{"formula": "SiS", "sg": "Imma", "xc": "LDA", "volume [Å³ per atom]": 22.8}
{"formula": "In2Ga3Al3As8", "sg": "P3m1", "case": "P3m1 order with 40% unlike pairs", "xc": "r²SCAN", "volume [Å³ per atom]": 24.2}
{"formula": "MnPd₂Al₄", "sg": "R3̄m", "xc": "r²SCAN+rVV10", "remark": "doubtful", "volume [Å³ per atom]": 15.2}
{"formula": "LaGa2", "sg": "P6/mmm", "case": "+2% uniaxial strain along [1-100]", "measured": "unstrained LaGa2 (P6/mmm): volume = 23.72 Å³/atom (293 K, diffraction)", "xc": "PET-OMat-S (machine-learned potential)", "volume [Å³ per atom]": 24.4}